When NiAs-type PV is calculated with RPBE (remark: doubtful: a missing or small moment may come from starting with too little spin, or none), the volume is 13.8 Å³/atom. As measured, it has a volume of 13.62 Å³/atom (diffraction).
When Cd2MgSeTe2 in P3m1 is calculated with revPBE+D3(BJ), the electron effective mass is 0.11 m_e.
When Mg6S5Se in P3m1 is calculated with LDA (VWN), the calculated band gap is 2.55 eV.
We ran DFT-LDA on B2Ga2N3P in Pmm2 and found that its calculated band gap is 1.12 eV.
We ran MACE-MPA-0+D3(BJ) (machine-learned potential) on wurtzite HgSe (in the CdSe lattice) and found that its shear modulus (Hill average) is 7.60 GPa, its Young's modulus (Hill average) is 21.72 GPa, its elastic constant C11 is 59.44 GPa, its elastic constant C12 is 49.23 GPa, its elastic constant C13 is 40.08 GPa and its elastic constant C33 is 79.69 GPa. Experiment gives unstrained HgSe (F-43m) a shear modulus of 14.8 GPa (isotropic average of measured elastic constants).
When anatase O2Ti in I4_1/amd is calculated with DFT (PBEsol), the volume is 11.3 Å³/atom. Experiment gives it a volume of 12.01 Å³/atom (diffraction).
When face-centered cubic Ru is calculated with DFT (PBEsol), the bulk modulus is 339 GPa. In experiments on Ru (P63/mmc), the bulk modulus is 327.1 GPa.
We ran DFT-LDA on ordered Si0.5Ge0.5 in P3m1 ((0001) biaxial strain, ε = +3%) and found that its lowest optical phonon at the zone centre (negative if imaginary) is 59.17 cm⁻¹.
We ran PET-OMat-S (machine-learned potential) on TiW4 in R-3m and found that its lowest optical phonon at the zone centre (negative if imaginary) is 152.4 cm⁻¹.
When VWZr in Imma is calculated with DFT (PBE), the lattice constant a is 5.302 Å, the lattice constant b is 5.325 Å, the lattice constant c is 7.482 Å, the density is 10.25 g/cm³, the mean distance to the nearest neighbour is 2.802 Å and the shortest distance from V to its first shell of neighbours is 2.651 Å.
We ran DFT (PBE) on a sheet of CdHgBr4 (+3.2% uniaxial strain in its plane, at right angles to a shortest lattice vector) and found that its transverse strain in the plane is -1.313 %.
When As2BeGe in R3m is calculated with DFT (PBE), the formation energy is -0.12 eV/atom.
When ScGaAl2N4 in Pm is calculated with DFT (PBE), the hole mass (harmonic mean over directions) is 2.946 m_e.
When ordered Sn0.1Si0.9 in R3m is calculated with SCAN (remark: doubtful: the gap is so narrow that the bands may be crossed or inverted), the calculated smallest direct gap is 0.745 eV.
When TaNbC2 in P-6m2 is calculated with DFT-LDA, the density of states within about 0.4 eV of the Fermi level is 0.745 states/eV per atom.
We ran r2SCAN meta-GGA on Ba2F3N3Ru2 in Fmm2 (remark: doubtful: it includes the strain energy of another functional's geometry) and found that its formation energy is -1.54 eV/atom.